* zinc-blende AlAs in F-43m: LAK calculated Eg^dir 2.86 eV [experiment: smallest direct gap = 3.14 eV (zincblende, 300 K, transmission)]
* zircon-type lutetium orthovanadate in I41/amd: rVV10 calculated Eg^dir 2.78 eV [experiment: band gap = 3.8 eV (single crystal)]
* zinc germanate in R-3, using the r²SCAN-relaxed structure: G0W0@r2SCAN calculated Eg^dir 4.88 eV [experiment: band gap = 4.4 eV (powder, diffuse reflectance)]
* CoTiO3 in R-3, on the r2SCAN+U structure: r2SCAN0 calculated Eg^dir 4.86 eV
* Ga2GeS6Sn in Fdd2: r2SCANh calculated Eg^dir 2.07 eV
* hydrogen trititanate in C2/m: AM05 calculated Eg^dir 3.21 eV [experiment: Ti3O5(OH)2 (layered trititanate, C2/m): band gap = 3.65 eV (nanostructure, UV-vis diffuse reflectance)]
* vacancy-ordered double perovskite cesium tellurium bromide in Fm-3m: vdW-DF3-opt2 calculated Eg^dir 2.10 eV
* Nowotny–Juza lithium zinc phosphide, using the r²SCAN-relaxed structure: DD-r2SCANH with spin-orbit coupling calculated Eg^dir 2.77 eV
* wittichenite (BiCu3S3): PBE0 calculated Eg^dir 2.52 eV [experiment: BiCu3S3 (P212121): smallest direct gap = 1.18 eV (film, 80 K, optical absorption onset)]
* Ag2Cs2S4Ti in P42/mcm: r2SCAN0 calculated Eg^dir 3.89 eV
* sodium indate in R-3m: BEEF-vdW calculated Eg^dir 2.06 eV [experiment: optical gap = 3.85 eV (from a Tauc plot, at an unstated temperature, by diffuse reflectance, on a powder)]
* Na2ZnGe2Se6 in I4/mcm, on the r2SCAN+rVV10 structure: PBE0 calculated Eg^dir 3.08 eV
* rhodium(III) sulfide in Pbcn, using the r²SCAN-relaxed structure: mBJ calculated Eg^dir 0.73 eV [experiment: band gap = 0.8 eV (orthorhombic, thermal gap)]
* pyrite-type zinc disulfide, using the r²SCAN-relaxed structure: r2SCANh calculated Eg^dir 2.70 eV
* S4TaTl3 in I-43m, structure relaxed with r2SCAN+rVV10: QSGW with the vertex calculated Eg^dir 3.80 eV [experiment: band gap = 2.7 eV (optical absorption edge)]
* KP3Si2 in C2/c: HSE06+D3 calculated Eg^dir 1.73 eV